| compound | space group | case | experiment | functional | remark | result |
|---|---|---|---|---|---|---|
| CdZn4Se2Te3 | R3m, rhombohedral | - | - | DFT (r2SCAN) | - | volume per atom 27 A^3/atom |
| Cs2PbCl2At2 | I4/mmm | at 1.5 GPa | - | DFT (r2SCAN) | without LO-TO splitting | highest phonon wavenumber at q = 0 (without LO–TO splitting) 157 cm-1 |
| MgPbSn4Se6 | P2/m, monoclinic | shear strain of +2.4% between the [001] and [010] directions | - | DFT (r2SCAN) | - | average nearest-neighbour interatomic distance 2.884 angstrom; distance from magnesium to the closest atom in its first coordination shell 2.793 angstrom; largest Mg–ligand distance in the first coordination shell 2.933 angstrom |
| Cd5ZnS5Se | P3m1, trigonal | - | - | Stillinger-Weber (force field) | - | single-crystal elastic constant C44 37.33 GPa; Voigt-Reuss-Hill Poisson ratio ν_VRH 0.237; polycrystalline longitudinal sound velocity 4.899 km s⁻¹; speed of sound (shear waves, polycrystal) 2.877 km s⁻¹; Debye characteristic temperature from elastic data 326.9 K |
| Fr2PIBr4 | I4mm, tetragonal | - | - | DFT (PBEsol) | - | E_form -1.1 eV/atom |
| La2RuAg | P2_1/m, monoclinic | - | - | PET-OMat-S (machine-learned potential) | - | E_form -0.3 eV/atom |
| Y3Sc2InN6 | P2/m, monoclinic | - | - | DFT (PBEsol) | - | directional harmonic mean hole mass ⟨1/m_h*⟩⁻¹ 0.377 m0; Voigt–Reuss–Hill shear modulus 121.6 GPa; VRH Young's modulus 297.5 GPa; maximum zone-centre phonon frequency ω_max of the modelled cell 620.7 cm-1; energy relative to the composition-weighted average of Sc5InN6 and Y5InN6 in their P2/m forms 55.97 meV/atom; Voigt-Reuss-Hill Poisson ratio ν_VRH 0.223 |
| Ni3PdO4 | Fmmm, orthorhombic | - | - | PBEsol+DMFT | - | highest long-lived on-site d-electron moment in the paramagnetic (PM) phase 1.806 μB; largest instantaneous d-shell moment m_inst 1.865 μB |
| LiAg4H5 | I4/m, tetragonal | - | - | hybrid DFT (HSE06) | - | E_form 0.1 eV/atom |
| LuZr3In2 | P-3m1, trigonal | - | - | r²SCAN-L | - | volume per atom 23 A^3/atom |
| SrAlSnH | P3m1, trigonal | - | - | DFT (PBEsol) | - | E_form -0.5 eV/atom |
| SrTiPt2Ga | I-4m2, tetragonal | under biaxial strain of -1% in the (001) plane | - | DFT (PBEsol) | without LO-TO splitting | highest phonon wavenumber at q = 0 (without LO–TO splitting) 251 cm-1 |
| LaYS2 | R3m, rhombohedral | - | - | DFT (PBEsol) | - | bulk modulus B 90 GPa |
| Ti2Fe3S4 | Cm, monoclinic | - | - | DFT (r2SCAN) | doubtful | net magnetic moment μ 0.9 Bohr magnetons per atom |
| LiF (lithium fluoride) | I4/mmm, tetragonal | - | LiF (Fm-3m): highest zone-centre phonon = 305.2 cm⁻¹ | r²SCAN+rVV10 | without LO-TO splitting | highest phonon wavenumber at q = 0 (without LO–TO splitting) 476 cm-1 |
| MgAl2Te4 | R-3m, rhombohedral | - | - | r²SCAN+D3(BJ) | - | electron effective mass 0.31 m0 |
| Ti2Mo2S5Se3 | P3m1, trigonal | - | - | DFT (r2SCAN) | - | density of states within about 0.4 eV of the Fermi energy 0.245 states/eV per atom |
| V6IrNi | Pm-3, cubic | - | - | DFT-LDA | - | E_form -0.3 eV/atom |
| MgZn3S2Se2 | R3m, rhombohedral | +1% strain along [0001], no Poisson relaxation | - | M06-HF | - | calculated minimum direct band gap 7.662 eV |
| Cd5Hg2S6Se | Imm2, orthorhombic | - | - | PET-OMat-S (machine-learned potential) | - | volume per atom 27 A^3/atom |
| K2AuAs | Cmcm | - | - | PET-MAD-S 1.6 (machine-learned potential) | without LO-TO splitting | highest phonon wavenumber at q = 0 (without LO–TO splitting) 206 cm-1 |
| Zr4S5Se3 | Pm, monoclinic | - | - | rVV10 | - | calculated bandgap energy 0.6 eV |
| LiHfPtGa | F-43m, cubic | - | - | DFT (PBEsol) | - | volume per atom 15 A^3/atom |
| Sr5In | R32 | - | - | DFT (PBEsol) | - | lowest zone-center optical phonon frequency (negative if imaginary) 12.47 cm-1 |
| CoPt3Al4 | R3, rhombohedral | pressure: 3 GPa | - | DFT (r2SCAN) | - | (V − V_0)/V_0 -1.476 % |
| ZnRhF6 | R-3, rhombohedral | (0001) biaxial strain, ε_∥ = +2.4%, ε_⊥ = 0 | - | hybrid DFT (HSE06) | - | net magnetic moment μ 0.1 Bohr magnetons per atom |
| HfPd2Cu | I4/mmm, tetragonal | - | - | hybrid DFT (HSE06) | - | density of states within about 0.2 eV of the Fermi energy 0.315 states/eV per atom; ⟨v_F⟩ 6.471 10⁵ m/s |
| MnPtCu2 | I4/mmm, tetragonal | +3% [110] uniaxial strain | - | DFT (r2SCAN) | - | lowest zone-center optical phonon frequency (negative if imaginary) 145.6 cm-1 |
| Sc2Se | P4/nmm, tetragonal | - | - | HSE03 | without LO-TO splitting | highest phonon wavenumber at q = 0 (without LO–TO splitting) 248 cm-1 |
| AgAl | Cmme | - | AgAl (R-3m): volume = 17.18 Å³/atom (diffraction) | PET-OMAD-S (machine-learned potential) | - | volume per atom 16 A^3/atom |
| LuCuO2 | P6_3/mmc, hexagonal | - | - | SevenNet-l3i5 (machine-learned potential) | - | volume per atom 15 A^3/atom |
| Zr2PdCu3Al2 | P3m1, trigonal | - | - | EAM (force field) | - | single-crystal elastic constant C44 27.79 GPa; Voigt-Reuss-Hill Poisson ratio ν_VRH 0.440; polycrystalline longitudinal sound velocity 4.253 km s⁻¹; speed of sound (shear waves, polycrystal) 1.395 km s⁻¹; Debye characteristic temperature from elastic data 185.7 K |